DFT results

formula & symmetry & case & method & result & experimental value \\
\hline
ScIr2Ga & Fm-3m & - & PBE & total magnetic moment per atom 0.00 μ_B/atom & - \\
YAl3C3 & R3m & - & r2SCAN & G 131 GPa; Young modulus 310 GPa & - \\
spinel zinc thioaluminate & - & - & PBEsol & ΔHf -1.07 eV atom⁻¹ & - \\
C₂CsFeO₆ & R3̄ & - & r²SCANh & volume 14.0 A^3/atom & - \\
B₂CNi₇ & Cmc2₁ & - & r2SCAN & total magnetic moment per atom 0.00 μ_B/atom & - \\
Ba₂CuF₆ & Cmce & - & PBEsol & volume 14.9 A^3/atom & volume 15.09 Å³/atom (diffraction) \\
cubic barium titanate & - & - & HSE06 & volume 12.6 A^3/atom & volume 12.87 Å³/atom (diffraction) \\
BeLi₂O₂ & Ibam & - & r2SCAN & total magnetic moment per atom 0.00 μ_B/atom & - \\
CrF₆Li₂ & P2₁/c & - & r²SCAN+U & ρ 3.25 g/cm³; energy above the convex hull of competing phases -51 meV per atom & - \\
Li₂Mn₃O₄ & R3̄m & - & r2SCAN & volume 9.8 A^3/atom & - \\
LiBO₂ (lithium metaborate) & Pna2₁ & - & r2SCAN & ΔHf -2.55 eV atom⁻¹ & LiBO2 (P21/c): formation enthalpy -246.7 kcal/mol (298 K) \\
LiAlH4 & C2221 & - & r2SCAN & volume 13.7 A^3/atom & LiAlH4 (P21/c): volume 11.47 Å³/atom (diffraction) \\
CuI₃Zn & Cm & - & r²SCAN+rVV10 & ΔHf -0.46 eV atom⁻¹ & - \\
CrIr₂Pt & P3₁21 & - & r2SCAN & total magnetic moment per atom 0.47 μ_B/atom & - \\
BeCuF₆Tl₂ & C2/c & - & r2SCAN & maximum magnetic moment on an individual atom 0.77 Bohr magnetons; μ0M 0.07 T; energy gain of the FM state over the most stable alternative spin configuration 0.0 meV per magnetic atom & - \\
F₅Li₂MoN & P1̄ & - & r2SCAN & energy gain of the FM state over the most stable alternative spin configuration -63 meV per magnetic atom & - \\
NpSSe & Cmcm & - & r2SCAN & ΔHf -1.81 eV atom⁻¹ & - \\
F₂Hf₂N & P3̄m1 & - & r²SCAN+rVV10 & ΔHf -2.55 eV atom⁻¹ & - \\
AcCaF₅ & P4/mmm & ion: F, by: vacancy, directions: 3 & r²SCAN (on a learned potential's structures, which DFT didn't relax again where its forces were small, with any size correction from that potential's own relaxations) & fluorine vacancy migration energy for three-dimensional diffusion 0.55 eV & - \\
B₂C₂Y & P4/mbm & compare: mixture & RPBE against the same mixture & RPBE energy relative to the mixture of competing phases -11 meV per atom & - \\
AuF₄Hg & P1̄ & - & r2SCAN & ρ 7.51 g/cm³; cohesive energy 2.51 eV atom⁻¹ & - \\
Hg₅InSr & I4̄m2 & - & r2SCAN & ΔHf -0.24 eV atom⁻¹ & - \\
TiOCl (titanium(III) oxychloride) & Pmmn & - & r²SCAN+rVV10 & maximum magnetic moment on an individual atom 0.64 Bohr magnetons; μ0M 0.00 T; energy gain of the FM state over the most stable alternative spin configuration -26 meV per magnetic atom & - \\
Ba₃Fe₂Mn₂O₈ & P1 & - & a learned potential, which relaxed it where DFT didn't & MLFF-relaxed volume 15.64 A^3/atom; formation energy (MLIP relaxation, no DFT) -2.305 eV atom⁻¹; energy above hull (E_hull) from relaxation with only a machine learning interatomic potential 56 meV per atom & - \\
beta-sodium manganese dioxide & - & - & PBE+U & volume 11.4 A^3/atom & volume 10.84 Å³/atom (diffraction) \\
Cs₃GdS₆ & R32 & - & PBE & volume 40.9 A^3/atom & - \\
TaOF₃ (tantalum oxytrifluoride) & Immm & - & r²SCAN+rVV10 & G 65 GPa; Young modulus 157 GPa & - \\
SbZr & P6₃/mmc & - & PBE & volume 25.6 A^3/atom & - \\
pyrochlore-type lead titanate & - & - & PBE & ρ 7.27 g/cm³; energy above the convex hull of competing phases 197 meV per atom; cohesive energy 5.64 eV atom⁻¹; electronic density of states at the Fermi level N(EF) 0.48 per eV per atom & PbTiO3 (tetragonal, P4mm): density 7.999 g/cm³ (single crystal) \\
AgBiOSe & P4/nmm & - & HSE06+D3 & theoretical direct gap Eg^dir 1.55 eV; ρ 9.51 g/cm³; energy above the convex hull of competing phases -9 meV per atom & - \\
Ag₂Al₇Gd₃ & R3̄m & - & r2SCAN & incompressibility 89 GPa & - \\
Ba₂N₂Zr & P3̄m1 & - & vdW-DF-cx & volume 21.4 A^3/atom & - \\